Simulation summary

| compound | symmetry | case | theory | remark | result | measured |
|---|---|---|---|---|---|---|
| Mn3PtCo2Sb3 | P3m1 | - | r²SCAN | - | average DOS within approximately ±0.2 eV of the Fermi level 0.457 states/eV per atom; spin polarisation in the vicinity of the Fermi level 57.75 %; largest on-site spin moment 3.736 μ_B | - |
| Ca3CTe | Pm-3m | -0.75% uniaxial strain along [001] | PET-MAD-S 1.6 (machine-learned potential) | - | cell volume per atom 25 A^3/atom | - |
| Zn3In2Si3N8 | No. 6 | -1.5% [100] uniaxial strain, lateral dimensions fixed | PET-OMAD-S (machine-learned potential) | - | energy relative to the unstrained structure 2.191 meV atom⁻¹; uniaxial stress (tension positive) -4.091 GPa | - |
| HfTiO4 | No. 12 | -1.5% axial strain in the [010] direction | PBE | - | energy relative to the unstrained structure 1.978 meV atom⁻¹; uniaxial stress (tension positive) -3.349 GPa | - |
| Pb2TiTaO6 | No. 123 | +1% axial strain in the [100] direction | PBEsol | doubtful | largest on-site spin moment 0.348 μ_B | - |
| O3-NaVS2 | - | - | MACE-MPA-0 (machine-learned potential) | - | energy difference ΔE with respect to the R3m phase -10.96 meV atom⁻¹ | - |
| YScAlN3 | No. 156 | - | GW (G0W0 from LDA) | - | calculated electronic band gap 1.2 eV | - |
| argutite (GeO2) | - | - | r²SCAN | - | min. optical phonon freq. at Γ (imag. as negative) 166.2 cm^-1 | - |
| In4Te2SeS | No. 156 | - | PBE+D3(BJ) | - | C44 10.17 GPa; Poisson's ratio (Voigt–Reuss–Hill average) 0.283 | - |
| Ga5PAs4 | No. 82 | +0.75% (001) biaxial strain | GFN1-xTB (tight binding) | - | cell volume per atom 24 A^3/atom | - |
| CrPtAs | No. 189 | - | SevenNet-0 (machine-learned potential) | - | C11 141.0 GPa; C12 160.3 GPa; C13 117.5 GPa; C33 130.9 GPa; C44 6.48 GPa | - |
| WTa2 | No. 69 | - | PBEsol | - | cell volume per atom 17 A^3/atom | - |
| Cr3FeO6 | No. 146 | - | PBE | - | enthalpy of formation -1.8 eV atom⁻¹ | - |
| GeBr4 | No. 215 | +4.5% biaxial strain parallel to (001), zero out-of-plane strain | rev-vdW-DF2 | doubtful | conduction-band effective mass 0.59 m_e | - |
| HfN | P63/mmc | - | LDA | - | average DOS within approximately ±0.2 eV of the Fermi level 0.259 states/eV per atom; Voigt–Reuss–Hill shear modulus 191.8 GPa; aggregate Young's modulus Y (VRH) 475.2 GPa; C11 587.6 GPa; C12 163.6 GPa; C13 153.8 GPa | HfN (Fm-3m): shear modulus = 141 GPa (isotropic average), Young's modulus = 420 GPa (ceramic, 298 K, 5% porosity) |
| YTaO4 | No. 115 | at 12 GPa | revTPSS | - | cell volume per atom 11 A^3/atom | YTaO4 (P2/c) at ambient pressure: volume = 12.21 Å³/atom (diffraction) |
| Li6SbBi | No. 166 | - | r²SCAN | doubtful | ⟨d_NN⟩ 2.834 Å; shortest Li–neighbor distance in the first coordination shell 2.823 Å | - |
| CaCdSn2 | No. 123 | +2.4% (001) biaxial strain | PET-OMat-S (machine-learned potential) | without LO-TO splitting | ω_max(Γ) 182 cm^-1 | - |
| TiBiFe2O6 | No. 146 | at 3 GPa | PET-OMat-S (machine-learned potential) | not the ground state | cell volume per atom 12 A^3/atom | - |
| MoVSe4 | - | sheet, on the lattice of MoVS4 | PBEsol | - | WF 5.3 eV | - |
| Li4LaNbN4 | No. 10 | - | PET-OMat-S (machine-learned potential) | - | incompressibility 96 GPa | - |
| Pd2Ge | P63/mmc | - | PBEsol | - | cell volume per atom 15 A^3/atom | - |
| GeTiO3 | No. 148 | -3% (0001) biaxial strain | vdW-DF2 | - | calculated electronic band gap 1.8 eV | - |
| GaAlBN3 | No. 156 | - | PET-OMAD-S (machine-learned potential) | - | cell volume per atom 9 A^3/atom | - |